Computed values

Calculations on ordered InP0.5As0.5 in P-4m2 (+0.75% biaxial strain in the (001) plane) with GFN1-xTB (tight binding) yield a volume per atom of 27 Å3/atom. With PBEsol, we obtain for MgCdZn4S6 in R3m a volume per atom of 21 Å3/atom. With PBE, we obtain for Si5Ge3Sn2 in R3m (-1.5% biaxial strain in the (0001) plane) a volume per atom of 24 Å3/atom. With PBEsol, we obtain for NaCaHfNbO6 in F-43m a volume per atom of 13 Å3/atom. Calculations on wurtzite HgS in P63mc with Stillinger-Weber (force field) yield a volume per atom of 25 Å3/atom. Experiment gives HgS (F-43m) a volume of 25.05 Å³/atom (diffraction). With GFN1-xTB (tight binding), we obtain for beta-AgI in P6_3mc a volume per atom of 36 Å3/atom. In experiments on it, the volume is 34.03 Å³/atom (diffraction). With PBE+D3(BJ), we obtain for AlB3N2P2 in Pmm2 a volume per atom of 13 Å3/atom. With BLYP+D3, we obtain for wurtzite GaP a volume per atom of 22 Å3/atom. Experimentally, GaP (F-43m) has a volume of 20.24 Å³/atom (diffraction). With LAK, we obtain for α-Sn in Fd-3m a volume per atom of 38 Å3/atom. Experimentally, Sn (Fd-3m) has a volume of 34.19 Å³/atom (diffraction). Calculations on Ru2CuAl6 in C2/m (at 10 GPa) with PBE yield a volume per atom of 13 Å3/atom. With optB86b-vdW, we obtain for fluorite-type Al2Cu in Fm-3m a volume per atom of 16 Å3/atom. When Al2Cu (I4/mcm) is measured, the volume is 14.96 Å³/atom (diffraction). Calculations on Au2O2Se in I4/mmm with PBE+D3 yield a volume per atom of 15 Å3/atom. With MACE-MPA-0 (machine-learned potential), we obtain for MgSc2Si2O8 in P-3c1 a volume per atom of 13 Å3/atom. Calculations on antifluorite Ca2Ge (+4.5% biaxial strain in the (001) plane) with PET-OMat-S (machine-learned potential) yield a volume per atom of 34 Å3/atom. In the lab, unstrained Ca2Ge (P63mc) shows a volume of 31.39 Å³/atom (diffraction). With MACE-MPA-0 (machine-learned potential), we obtain for CoF3 in R-3c a volume per atom of 13 Å3/atom. In experiments on it, the volume is 12.09 Å³/atom (diffraction). With GFN1-xTB (tight binding), we obtain for W3NbS8 in P-6m2 (+1.5% biaxial strain in the (0001) plane) a volume per atom of 17 Å3/atom. Calculations on ordered Cd0.5Zn0.5O in P4/mmm with PBE yield a volume per atom of 12 Å3/atom. With MACE-MPA-0 (machine-learned potential), we obtain for Ta3Al3C5 in P6_3/mmc (at 5 GPa) a volume per atom of 11 Å3/atom. With PBE+D3(BJ), we obtain for PTaC2 in P63mc a volume per atom of 12 Å3/atom. With PBE, we obtain for GdYSb2 in R-3m a volume per atom of 30 Å3/atom. With GFN1-xTB (tight binding), we obtain for Ti in Fm-3m (+0.8% uniaxial strain along [110]) a volume per atom of 18 Å3/atom. In experiments on unstrained Ti (P63/mmc), the volume is 17.66 Å³/atom (diffraction). With PBE, we obtain for TiPt2NiSi4 in Pm (+2% biaxial strain in the (010) plane) a volume per atom of 15 Å3/atom. With PBEsol, we obtain for PbSiBi2 in R3m a volume per atom of 34 Å3/atom. With rev-vdW-DF2, we obtain for ordered NiPS1.5Se1.5 in R3 a volume per atom of 20 Å3/atom.